Calculated properties

With DFT-LDA, we obtain for a 2D sheet of rhombohedral MoS2 (2L) (remark: doubtful) an ionization energy of 5.54 eV. In experiments on MoS2 (2H monolayer, P63/mmc), the ionisation energy is 6.02 eV (monolayer, UPS). Calculations on Si on the Al site in ordered InGa0.5Al0.5O3 (No. 146) (site fraction 1/4) with DFT-LDA (remark: doubtful: it includes the strain energy of another functional's geometry) yield a substitution energy of 2.07 eV. With rev-vdW-DF2, we obtain for a (1 0 0) slab of Zr2Au (No. 139) (8.3 Å thin film) a work function of 3.70 eV. Calculations on the (001) surface of FeB-type TiSi (Pnma) (12.5 Å film) with r²SCAN yield a density of states within about 0.2 eV of the Fermi level of 0.731 states/eV per atom. With vdW-DF-C09, we obtain for ordered PtS0.75Se1.25 (No. 156) (remark: doubtful) a density of states within about 0.4 eV of the Fermi level of 0.200 states/eV per atom. Calculations on a (1 0 0) slab of polar orthorhombic HfO2 (No. 29) (7.8 Å thin film) with GGA-PBEsol yield an ionization energy of 7.21 eV. Calculations on CaMg5W2O12 (No. 2) with MACE-MPA-0 (machine-learned potential) yield a shear modulus (Hill average) of 67.92 GPa, a Young's modulus (Hill average) of 173.5 GPa, a highest zone-centre vibration of the computed cell of 804.0 cm⁻¹, an energy of mixing from Ca3WO6 and Mg3WO6 in the P21/c structure of 30.49 meV/atom, a Poisson's ratio (Hill average) of 0.277 and a longitudinal speed of sound in a polycrystal of 6.476 km/s. With HSE06@PBE, we obtain for a (11-20) slab of ordered In0.5Ga0.5N (No. 156) (5.0 Å thin film) a theoretical band gap of 1.62 eV. Measurements on In0.5Ga0.5N (alloy, wurtzite, P63mc) find a band gap of 1.75 eV (film, 295 K, optical absorption).